{"compound": "Al2Au4ScZn", "space_group": "R-3m", "method": "r2SCAN meta-GGA", "remark": "metallic, and in good metals electrons carry most of the heat", "ratio of bulk modulus to shear modulus": 3.98, "longitudinal speed of sound [km/s]": 3.65, "sound velocity vT (shear mode) [km/s]": 1.58, "average sound velocity [km/s]": 1.79, "Debye temperature (ΘD) [K]": 207, "minimal lattice thermal conductivity (k_min) [W m-1 K-1]": 0.57}
{"compound": "B6Ba", "space_group": "Pm-3m", "measured": "Debye temperature 824 K", "method": "r2SCAN meta-GGA", "ratio of bulk modulus to shear modulus": 1.08, "longitudinal speed of sound [km/s]": 8.81, "sound velocity vT (shear mode) [km/s]": 5.67, "average sound velocity [km/s]": 6.23, "Debye temperature (ΘD) [K]": 831, "minimal lattice thermal conductivity (k_min) [W m-1 K-1]": 2.3}
{"compound": "Ag4La3Mg7", "space_group": "C2/m", "method": "r2SCAN meta-GGA", "remark": "metallic, and in good metals electrons carry most of the heat", "ratio of bulk modulus to shear modulus": 3.57, "longitudinal speed of sound [km/s]": 3.69, "sound velocity vT (shear mode) [km/s]": 1.67, "average sound velocity [km/s]": 1.88, "Debye temperature (ΘD) [K]": 193, "minimal lattice thermal conductivity (k_min) [W m-1 K-1]": 0.46}
{"compound": "CuF7P", "space_group": "Imma", "method": "r2SCAN meta-GGA", "ratio of bulk modulus to shear modulus": 1.63, "longitudinal speed of sound [km/s]": 3.36, "sound velocity vT (shear mode) [km/s]": 1.96, "average sound velocity [km/s]": 2.17, "Debye temperature (ΘD) [K]": 275, "minimal lattice thermal conductivity (k_min) [W m-1 K-1]": 0.73}
{"compound": "MgPdY2", "space_group": "P4/mmm", "method": "r2SCAN meta-GGA", "remark": "metallic, and in good metals electrons carry most of the heat", "ratio of bulk modulus to shear modulus": 2.18, "longitudinal speed of sound [km/s]": 4.25, "sound velocity vT (shear mode) [km/s]": 2.27, "average sound velocity [km/s]": 2.53, "Debye temperature (ΘD) [K]": 260, "minimal lattice thermal conductivity (k_min) [W m-1 K-1]": 0.58}
{"compound": "AgGa2Sc", "space_group": "Pnma", "method": "r2SCAN meta-GGA", "remark": "metallic, and in good metals electrons carry most of the heat", "ratio of bulk modulus to shear modulus": 1.71, "longitudinal speed of sound [km/s]": 5.02, "sound velocity vT (shear mode) [km/s]": 2.88, "average sound velocity [km/s]": 3.20, "Debye temperature (ΘD) [K]": 367, "minimal lattice thermal conductivity (k_min) [W m-1 K-1]": 0.89}
{"compound": "CuGa5Te8", "space_group": "P-42m", "method": "r2SCAN+rVV10", "ratio of bulk modulus to shear modulus": 1.70, "longitudinal speed of sound [km/s]": 3.49, "sound velocity vT (shear mode) [km/s]": 2.00, "average sound velocity [km/s]": 2.22, "Debye temperature (ΘD) [K]": 214, "minimal lattice thermal conductivity (k_min) [W m-1 K-1]": 0.43}
{"compound": "Co7Fe", "space_group": "P4/mmm", "method": "r2SCAN meta-GGA", "remark": "metallic, and in good metals electrons carry most of the heat", "ratio of bulk modulus to shear modulus": 2.52, "longitudinal speed of sound [km/s]": 5.94, "sound velocity vT (shear mode) [km/s]": 3.03, "average sound velocity [km/s]": 3.40, "Debye temperature (ΘD) [K]": 455, "minimal lattice thermal conductivity (k_min) [W m-1 K-1]": 1.4}
{"compound": "B2Rh9Sn3Y3", "space_group": "P-62m", "method": "r2SCAN meta-GGA", "remark": "metallic, and in good metals electrons carry most of the heat", "ratio of bulk modulus to shear modulus": 2.31, "longitudinal speed of sound [km/s]": 5.38, "sound velocity vT (shear mode) [km/s]": 2.82, "average sound velocity [km/s]": 3.15, "Debye temperature (ΘD) [K]": 374, "minimal lattice thermal conductivity (k_min) [W m-1 K-1]": 0.97}
{"compound": "AlCr2MnSe6", "space_group": "R3", "method": "r2SCAN meta-GGA", "remark": "metallic, and in good metals electrons carry most of the heat", "ratio of bulk modulus to shear modulus": 2.57, "longitudinal speed of sound [km/s]": 4.74, "sound velocity vT (shear mode) [km/s]": 2.40, "average sound velocity [km/s]": 2.69, "Debye temperature (ΘD) [K]": 292, "minimal lattice thermal conductivity (k_min) [W m-1 K-1]": 0.71}
{"compound": "MoRhV2", "space_group": "Cmcm", "method": "r2SCAN meta-GGA", "remark": "metallic, and in good metals electrons carry most of the heat", "ratio of bulk modulus to shear modulus": 2.17, "longitudinal speed of sound [km/s]": 6.40, "sound velocity vT (shear mode) [km/s]": 3.42, "average sound velocity [km/s]": 3.82, "Debye temperature (ΘD) [K]": 472, "minimal lattice thermal conductivity (k_min) [W m-1 K-1]": 1.3}
{"compound": "base-centered orthorhombic (BCO) NiTi", "measured": "NiTi (P21/m): Debye temperature 356.5 K (polycrystal, calorimetric, relaxation calorimetry)", "method": "r2SCAN meta-GGA", "remark": "metallic, and in good metals electrons carry most of the heat", "ratio of bulk modulus to shear modulus": 3.74, "longitudinal speed of sound [km/s]": 5.90, "sound velocity vT (shear mode) [km/s]": 2.62, "average sound velocity [km/s]": 2.95, "Debye temperature (ΘD) [K]": 369, "minimal lattice thermal conductivity (k_min) [W m-1 K-1]": 1.1}